crystal; symmetry; system; expt.; method; remark; result
Cs2ThAu2Te4; C2/m; -; -; r2SCAN50; -; calculated minimum direct band gap 3.432 eV
LiYAuIn; F-43m; -; -; DFT (LDA); -; V/N 18.7 A^3/atom
TiPdIrAu; I-4m2; lattice fixed to that of TiPdNiAu; -; DFT-HSE06; -; calculated E_gap 0.00 eV
ZnSe; R3m; -; -; DFT-r2SCAN; -; lowest ω_opt(Γ) (< 0 if imaginary) 44.36 1/cm
Ca6InGaO2; Fm-3m; -; -; DFT-r2SCAN; -; "cell length a 9.631 angstrom; mass per unit volume 3.398 g/cm³; average nearest-neighbor distance ⟨dNN⟩ 2.607 angstrom; minimum first-shell coordination distance d_min of Ca 2.408 angstrom; longest Ca bond length in the first coordination shell 2.408 angstrom"
ScHfGa6; P4/mmm; -; -; DFT-HSE06; -; formation energy -0.48 eV atom⁻¹
chalcopyrite MgGeP2; -; +0.75% shear deformation between [100] and [001]; -; MACE-MPA-0 (machine-learned potential); -; lowest ω_opt(Γ) (< 0 if imaginary) 105.0 1/cm
2H-CuAlO2; -; pressure: 12 GPa; -; DFT-PBEsol; -; calculated minimum direct band gap 2.452 eV
Mg2HfZr7Zn2; I4mm; -; -; r2SCAN+SOC; -; V/N 21.7 A^3/atom
TaSe2; R-3m; -2.25% uniaxial strain along [11-20]; -; HSE06+D3(BJ); without LO-TO splitting; highest phonon wavenumber at q = 0 (without LO–TO splitting) 294 1/cm
MgFeF6; R-3; (0001) in-plane biaxial strain of +1.6%; -; DFT-r2SCAN; -; largest on-site spin moment 3.391 μ_B
SrRhZn; P-6m2; -; -; DFT-r2SCAN; -; "cell length a 4.256 angstrom; unit cell dimension c 4.406 angstrom; mass per unit volume 6.147 g/cm³; average nearest-neighbor distance ⟨dNN⟩ 2.738 angstrom"
Ni3SnN; Pm-3m; (111) in-plane biaxial strain of -3%; -; MACE-MPA-0 (machine-learned potential); -; lowest ω_opt(Γ) (< 0 if imaginary) -53.82 1/cm
chalcopyrite MgSiAs2; -; -; a = 5.908, c = 10.6 Å; DFT-HSE06; -; "cell length a 5.920 angstrom; unit cell dimension c 10.69 angstrom; mass per unit volume 3.585 g/cm³; average nearest-neighbor distance ⟨dNN⟩ 2.424 angstrom; average nearest-neighbor distance around Si (CN = 4) 2.358 angstrom"
Mn2CoPt; P4/mmm; -; -; PBEsol+DMFT; -; "max. long-lived d moment (PM state) 2.306 μ_B; largest instantaneous d-electron local moment 2.904 μ_B"
GaAlN2; Cm; ε_[100] = +0.75%, uniaxial; -; DFT-PBEsol; -; V/N 11.0 A^3/atom